First-principles data

In experiments on undoped Ga2Se3 (β, Cc), the band gap is 1.96 eV (300 K, indirect, electroabsorption).
Q: What does r2SCAN meta-GGA give for C substituting for Ga (site 2 of 2) in β-Ga2Se3 in Cc (1 in 12)?
A: The calculated largest Eg near the Fermi energy is 1.134 eV and the calculated E_gap (HOMO-LUMO) is 1.134 eV.

In the lab, Cd0.25Zn0.75Se (alloy, F-43m) shows a band gap of 2.46 eV (film, 15 K, photoluminescence).
Task: estimate the HSE06 hybrid DFT result for ordered Cd₀.₂₅Zn₀.₇₅Se in Pmm2.
Answer: calculated largest Eg near the Fermi energy 2.066 eV and calculated E_gap (HOMO-LUMO) 2.066 eV

Q: What does GW (G0W0@PBEsol) give for a neutral V_Te center (6-fold site) in BaCaMgTe₃ in Cmcm (36-atom supercell)?
A: The calculated largest Eg near the Fermi energy is 1.824 eV and the calculated E_gap (HOMO-LUMO) is 1.824 eV.

Q: What does RS-DDH give for Cs₂LaLuS₄ in P3̄m1?
A: The calculated largest Eg near the Fermi energy is 3.659 eV and the calculated E_gap (HOMO-LUMO) is 3.659 eV.

Q: What does DFT-LDA give for ordered ZnSe₀.₇₅Te₀.₂₅ in Pmm2 (remark: doubtful: the result may owe much to the strain of another method's geometry)?
A: The calculated largest Eg near the Fermi energy is 1.011 eV and the calculated E_gap (HOMO-LUMO) is 1.011 eV.

Task: estimate the HSE06 hybrid DFT result for a Ba_K center in ordered Rb₀.₅K₀.₅MgH₃ in P4/mmm (on 1 of 4 sublattice sites).
Answer: calculated largest Eg near the Fermi energy 3.176 eV and calculated E_gap (HOMO-LUMO) 0.000 eV

Task: estimate the r2SCAN+D3(BJ)+SOC result for Ir substituting for Bi in rhombohedral BiAlO3 in R3c (12.5% Ir).
Answer: calculated largest Eg near the Fermi energy 1.831 eV and calculated E_gap (HOMO-LUMO) 1.831 eV

Q: What does r2SCAN meta-GGA give for a Te_Se center (site 3 of 4) in MgZn₂SSe₂ in Cm (on 1 of 8 sublattice sites)?
A: The calculated largest Eg near the Fermi energy is 2.117 eV and the calculated E_gap (HOMO-LUMO) is 2.117 eV.

When Si0.8C0.2 (alloy, amorphous) is measured, the band gap is 2.0 eV (film, plasma-deposited from SiH4 and C2H4).
Task: estimate the HSE06 hybrid DFT result for Si₄C in C2.
Answer: calculated largest Eg near the Fermi energy 1.048 eV and calculated E_gap (HOMO-LUMO) 1.048 eV

Experiment gives PbO (P4/nmm) a band gap of 1.9 eV (tetragonal alpha-PbO, optical measurement).
Task: estimate the LC-ωPBE result for α-PbO in P4/nmm.
Answer: calculated largest Eg near the Fermi energy 6.120 eV and calculated E_gap (HOMO-LUMO) 6.120 eV

Task: estimate the GGA-PBEsol result for Cd4Zn4SSe7 in P3m1.
Answer: calculated largest Eg near the Fermi energy 0.619 eV and calculated E_gap (HOMO-LUMO) 0.619 eV

Experimentally, LiSrBO3 (P21/c) has an optical gap of 5.81 eV (powder, Gd-doped phosphor study, sol-gel, diffuse reflectance).
Q: What does HSE06 hybrid DFT give for Ca substituting for Sr in LiSrBO3 in P21/c (1 in 4)?
A: The calculated largest Eg near the Fermi energy is 6.288 eV and the calculated E_gap (HOMO-LUMO) is 6.288 eV.